First-principles data

Compound, Symmetry, Case, Theory, Remark, Average volume per atom [Å³ per atom], experiment
Rb2Al2Se3S, P1, at 2 GPa, GGA-PBEsol, -, 27.3, -
platinum silicide (Pt₃Si), "Pm3̄m, no. 221", -, SCAN, -, 14.1, -
Al3B3N4As2, Amm2, -, r2SCAN+D3(BJ), -, 13.6, -
CO2, P42/mnm, at 2 GPa, rVV10, -, 12.3, "CO2 (Pa-3) at ambient pressure: volume 14.82 Å³/atom (150 K, diffraction)"
Ir₄Zn₃In₃ intermetallic, "P2/m, no. 10", -, PET-MAD-S 1.6 (machine-learned potential), -, 17.6, -
Be₂Zn₂STe₃, "Pmm2, no. 25", at p = 2 GPa, HSE, -, 22.5, -
Eu₃HgSTe₃, "R3m, no. 160", +1% biaxial strain parallel to (112̄0), GGA-PBEsol, -, 29.6, -
Au₉AlSn₂ intermetallic, "P4/mmm, no. 123", -, r²SCAN, -, 18.3, -
Rb3FeO4, I4/mmm, -, GGA-PBEsol, -, 19.4, -
Sc₂Cr₂CSi₂, "C2/m, no. 12", -, GGA-PBEsol, -, 13.9, -
calcium magnesium lead phosphide (CaMgPb₂P₄), "C2, no. 5", -, GGA-PBEsol, -, 28.3, -
Sb, "P4/mmm, no. 123", -, r²SCAN, -, 29.4, "Sb (R-3m): volume 29.96 Å³/atom (4 K, diffraction)"
Ba₂Ge₂AsP₃, "C2, no. 5", "ε_[001] = +1.6%, uniaxial", GGA-PBEsol, -, 26.0, -
Ta₄Au intermetallic, "Fmmm, no. 69", +1.6% biaxial strain parallel to (001), MACE-MPA-0 (machine-learned potential), -, 18.4, -
Ce2Ir3PdSi4, P-4m2, at 5 GPa, r²SCAN, doubtful, 16.8, -
barium lanthanum sulfide (BaLa₅S₈), "I4̄, no. 82", -, r2SCAN+D4, -, 24.5, -
RuCoPt₂Al₆ intermetallic, "P3m1, no. 156", -, HSE, -, 15.0, -
PdNi₁₂Ag₃ intermetallic, "P4/mmm, no. 123", -, GGA-PBEsol, -, 11.8, -
hafnium ruthenium germanide (HfRuGe), "Pnma, no. 62", +0.5% biaxial strain parallel to (100), r²SCAN, -, 16.5, -
double perovskite Sr₂CuWO₆, -, -1.5% biaxial strain parallel to (100), CHGNet 0.3.0 (machine-learned potential), -, 12.8, unstrained Sr2CuWO6 (I4/m): volume 12.40 Å³/atom (diffraction)
KCdPS₄, "I4̄, no. 82", -, r²SCAN, -, 29.9, -
MgPb2SeTe2, Immm, -, GGA-PBEsol, -, 29.5, -
Ti2MnRh2CuGa2, P-4m2, -, AM05, -, 13.3, -
Cs₂TeO₂F₄, "I4/mmm, no. 139", -, SevenNet-l3i5 (machine-learned potential), -, 23.0, -
1T-PtS₂, -, -, r2SCAN+D3(BJ), -, 18.5, volume 18.26 Å³/atom (diffraction)
scheelite-type YVO₄, -, "ε_[001] = -1.5%, uniaxial", HSE, -, 11.7, unstrained YVO4 (I41/amd): volume 13.28 Å³/atom (diffraction)
α-Ta₂C, -, -, r²SCAN, -, 13.8, "volume 13.77 Å³/atom (293 K, diffraction)"
lanthanum yttrium indium sulfide (La₂YIn₃S₆), "C2/m, no. 12", +1.5% biaxial strain parallel to (010), r²SCAN, -, 28.5, -
Ca2YRuO6, C2/m, -, SevenNet-0 (machine-learned potential), not the ground state, 13.4, -
IrPtNi₂Al₄ intermetallic, "R3̄m, no. 166", -, HSE, -, 13.0, -
CrW2CN2, I4/mmm, -, r²SCAN, -, 9.8, -
KLiCrO4, I-4, +2% biaxial strain in the (001) plane, GGA-PBEsol, -, 17.6, unstrained KLiCrO4 (Pna21): volume 15.01 Å³/atom (diffraction)